DFT results

MnSnSe3 (R3) by DFT-PBE => electronic DOS in a window of about ±0.2 eV centered on the Fermi energy 0.414 states/eV per atom, spin polarization near EF 11.39 %, maximum site-projected spin moment 3.997 Bohr magnetons
GeSiO4 (P-421m), (100) plane strained biaxially by +2.4%, remaining dimensions unchanged by DFT-PBEsol => computed minimum direct energy gap 2.159 eV
α-germanium telluride (R3m), at a pressure of 4.5 GPa by DFT (LDA) (remark: without LO-TO splitting) => highest phonon wavenumber at q = 0 (without LO–TO splitting) 124 cm-1; vs observed: GeTe (rhombohedral, R3m) at ambient pressure: highest zone-centre phonon 122 cm⁻¹ (A1 mode, Raman)
Hg2SSe (P3m1), -1% [0001] uniaxial strain by DFT-PBEsol => unit-cell parameter a 4.266 Å, c-axis lattice parameter 6.893 Å, density 7.831 g/cm^3, mean nearest-neighbour (NN) spacing 2.576 Å, shortest bond length from Se to its first coordination sphere 2.635 Å, longest Se bond length in the first coordination shell 2.666 Å
AlCl3 (Pm-3m) by DFT-PBE => computed VBM–CBM gap 0.5 eV
L12 HfRh3, at a pressure of 20 GPa by DFT-PBEsol => electronic DOS in a window of about ±0.2 eV centered on the Fermi energy 0.762 states/eV per atom, mean carrier speed at the Fermi energy 4.841 10⁵ m/s, temperature of fusion (T_fus) 2953 K; vs observed: HfRh3 (Pm-3m) at ambient pressure: melting point 2278 K (quoted from Okamoto's review of the experimental Hf-Rh phase diagram)
cubic zinc sulfide, ε = +2.4% along [111], all other strain components zero by WC => strain energy 4.914 meV per atom, uniaxial stress σ (positive in tension) 3.367 GPa
TaMoCuAl5 (P4/mmm) by DFT (r2SCAN) => average volume per atom 15 Å3/atom
Zr2SSe3, isolated sheet by DFT (LDA) => electron affinity 5.5 eV
Cd4Hg2S3Se3 (P3m1) by DFT (r2SCAN) => average volume per atom 27 Å3/atom
SrAg4AsBi (R3m), on the lattice of SrAg4SbBi by DFT-PBE => electronic DOS in a window of about ±0.2 eV centered on the Fermi energy 0.170 states/eV per atom
Ge3C (Cm) by GFN1-xTB (tight binding) (remark: without LO-TO splitting) => highest phonon wavenumber at q = 0 (without LO–TO splitting) 851 cm-1
La2YLuO6 (P3m1), (0001) in-plane biaxial strain of -1% by DFT-PBE (remark: doubtful) => directionally averaged hole effective mass (harmonic mean) 1.756 m_e
InAl2BSb4 (P3m1) by PET-MAD-S 1.6 (machine-learned potential) => lowest zone-centre optic mode frequency (negative when imaginary) 32.27 cm-1
WSeTe, isolated sheet, -0.5% uniaxial strain along the shortest lattice vector by DFT-PBEsol => strain energy 0.284 meV per atom, uniaxial membrane stress (negative in compression) -0.561 N/m
PdMnO3 (Pmma) by PBE+U => average volume per atom 12 Å3/atom